First-principles data

We ran DFT-PBEsol on NbSi (Fm-3m, #225) and found that its volume is 16.6 Å³/atom.
We ran PET-MAD-S 1.6 (machine-learned potential) on HfSiGe2O8 (Pmmm, #47) and found that its volume is 9.9 Å³/atom.
We ran DFT-PBEsol on AlRu2B2 (P4/mbm, #127) and found that its volume is 10.1 Å³/atom.
We ran PET-MAD-S 1.6 (machine-learned potential) on Sr2CuO4 (I4/mmm, #139) (at p = 16 GPa) and found that its volume is 11.7 Å³/atom.
When A15 Fe ((001)-plane biaxial strain: +2.4%) is calculated with MEAM (force field), the volume is 12.4 Å³/atom. As measured, unstrained Fe (Im-3m) has a volume of 11.73 Å³/atom (diffraction).
When SiSSe (C2/m, #12) (at p = 3 GPa) is calculated with rVV10, the volume is 23.2 Å³/atom.
We ran rVV10 on YClBr2 (C2/m, #12) ((001)-plane biaxial strain: +0.75%) and found that its volume is 33.7 Å³/atom.
When YH2S2Cl (P2_1/m, #11) is calculated with AM05, the volume is 18.3 Å³/atom.